compound, symmetry, system, measured, functional, remark, atomic volume [A^3/atom]
MnZn3Te2Se2, Cmm2, -, -, GGA-PBEsol, not the ground state, 25
RuAg2O2F4, C2/m, "(010) biaxial strain, ε = -2%", -, PET-OMat-S (machine-learned potential), doubtful: it relaxed to a cell whose proportions differ from the given one's by over 8%, 18
Mo3Pt5, Pmm2, -, -, PET-OMat-S (machine-learned potential), -, 16
Ru3Ge, P6_3/mmc, -, -, r²SCAN, -, 14
Sr4CrFeO6, C2/m, -1.6% uniaxial strain along [001], -, GGA-PBEsol, doubtful, 14
Sr6AgIn, I4/mmm, uniaxial [110] strain of -0.75%, -, MACE-MPA-0 (machine-learned potential), -, 43
Ti3TaTl2C2, P3m1, at 3 GPa, -, r²SCAN, -, 15
IrMn3Ag2, Pm, -, -, PET-OMat-S (machine-learned potential), doubtful, 16
HfPtS3Te, P3m1, -, -, vdW-DF3-opt2, -, 23
AlIn2GaN4, I-4, -, -, r²SCAN, -, 13
TaP, I4_1md, uniaxial [001] strain of +2%, -, GGA-PBEsol, -, 16
ErNiAs, F-43m, -, -, N12, -, 18
BaSrSi4, P2/m, -, -, GGA-PBEsol, -, 24
Hf2InP, P6_3/mmc, -, -, mBEEF, -, 20
Pb4H6Cl10Si4, P-1, 4.5 GPa, -, r2SCAN+D3(BJ), -, 20
AgCuAl2Se4, Amm2, -, -, GGA-PBEsol, doubtful: it relaxed to a cell whose proportions differ from the given one's by over 8%, 23
B6PBi3Sb2, P3m1, -, -, PET-OMat-S (machine-learned potential), -, 19
Ta6V2Pd, Immm, -, -, BEEF-vdW, -, 17
AuPd4, Immm, -, -, PET-OMat-S (machine-learned potential), -, 16
La3Si2, P4/mbm, -, -, N12, -, 26
Au6Ga, R-3, -, -, HSE, -, 17
Ag3BiO4, Amm2, -, -, MACE-MPA-0 (machine-learned potential), -, 16
C18H12CuS12, P-1, "(010) biaxial strain, ε = +0.75%", "unstrained C18H12CuS12 (P-1): volume 12.90 Å³/atom (293 K, diffraction)", HSE06+D3(BJ), -, 12
CrMnGe, P6_3/mmc, -, -, r²SCAN, doubtful, 13